Computed values

In experiments on Mo2Bi2O9 (P21/c), the volume is 14.81 Å³/atom (diffraction). With HSEsol, we obtain for beta-Mo2Bi2O9 a volume per atom of 14.4 A^3/atom.
Measurements on PbSe (Fm-3m) find a bulk modulus of 47.9 GPa (rock salt, 298 K, high-pressure neutron powder diffraction). Calculations on B1 PbSe with vdW-DF-cx yield a K0 of 54 GPa.